Calculated properties

When Ruddlesden-Popper Ba2PbO4 (I4/mmm) is calculated with hybrid DFT (HSE06), the calculated band gap is 2.5 eV. Measurements on it find a band gap of 1.7 eV (tetragonal, powder).
We ran DFT (r2SCAN) on VPt8 (I4/mmm) and found that its calculated band gap is 0.0 eV.
We ran DFT (r2SCAN) on YSc2N3 (P-3m1) and found that its calculated band gap is 0.4 eV.
When Sc6GeS5 (C2/m) is calculated with hybrid DFT (HSE06), the calculated band gap is 0.0 eV.
When ilmenite NaBiO3 (R-3) is calculated with hybrid DFT (HSE06), the calculated band gap is 2.7 eV. As measured, NaBiO3 (R-3) has an optical gap of 2.6 eV (at an unstated temperature).
We ran HSE06 with spin-orbit coupling on Ra2Pb(AsO4)2 (R-3m) and found that its calculated band gap is 4.9 eV.
We ran DD-RSH-CAM with spin-orbit coupling on CdZnS2 (P-4m2) and found that its calculated band gap is 3.2 eV.
When beta-PrZnPO (R-3m) is calculated with an optimally tuned hybrid (remark: 4f levels left out), the calculated band gap is 2.1 eV.
We ran r2SCAN+U on CeMoF6 (P312) and found that its calculated band gap is 1.3 eV.
When Sc2GaP (Cmcm) is calculated with DFT (r2SCAN), the calculated band gap is 0.0 eV.
We ran HSE06 with spin-orbit coupling on BiInS2 (R-3m) and found that its calculated band gap is 0.1 eV.
When ordered CdTe0.5Se0.5 (P-4m2) is calculated with r2SCAN+rVV10, the calculated band gap is 0.9 eV.
When Ti4AlGe7 (I-4m2) is calculated with r2SCAN+rVV10, the calculated band gap is 0.0 eV.
We ran hybrid DFT (HSE06) on zircon-type YAsO4 and found that its calculated band gap is 6.1 eV.
We ran hybrid DFT (HSE06) on K3TcN3 (P2_1/c) and found that its calculated band gap is 2.3 eV.
When BaCu2S2 (Pnma) is calculated with an optimally tuned hybrid with spin-orbit coupling, the calculated band gap is 2.3 eV. Experiment gives it a band gap of 2.3 eV (α).
We ran hybrid DFT (HSE06) on Sr2ScMoO6 (P2_1/c) and found that its calculated band gap is 0.9 eV.
When Ti7Sn(CO3)16 (P-1) is calculated with r2SCANh, the calculated band gap is 3.3 eV.
When MgSbO2Cl (P2_1/m) is calculated with hybrid DFT (HSE06), the calculated band gap is 4.3 eV.
We ran hybrid DFT (HSE06) on CsSCN (Pnma) and found that its calculated band gap is 5.5 eV.
We ran G0W0 with spin-orbit coupling on Cs2W(O2)4 (P2_1/c) and found that its calculated band gap is 5.5 eV.
When KAg2NbSe4 (Ama2) is calculated with G0W0 with spin-orbit coupling, the calculated band gap is 2.5 eV.
When ordered Mg0.5Cd0.5O (R-3m) is calculated with DD-r2SCANH with spin-orbit coupling, the calculated band gap is 4.0 eV.
We ran DFT (r2SCAN) on BaMg2Si2O7 (Cmcm) and found that its calculated band gap is 5.0 eV.
When Lu8Y7MoO24 (P-3m1) is calculated with r2SCAN0, the calculated band gap is 3.6 eV.
When LaNi4Cu (Cmmm) is calculated with DFT (PBEsol), the calculated band gap is 0.0 eV. Measurements on LaNi4Cu (Haucke compound, P6/mmm) find a band gap of 0 eV (a metal, no gap).
We ran r2SCANh on In17Al18SnP36 (Pm) and found that its calculated band gap is 0.0 eV.
When Sr4MnTi3O12 (Im-3m) is calculated with r2SCAN+U, the calculated band gap is 1.9 eV.
We ran DFT (r2SCAN) on MnCuZn6 (P4/mmm) and found that its calculated band gap is 0.0 eV.
We ran hybrid DFT (HSE06) on Cs3GaO3 (C2/m) and found that its calculated band gap is 4.3 eV.
When Na2Sb4O11 (R-3c) is calculated with DFT (r2SCAN), the calculated band gap is 1.8 eV.
We ran hybrid DFT (HSE06) on Bi4B6O15 (C2/c) and found that its calculated band gap is 4.6 eV.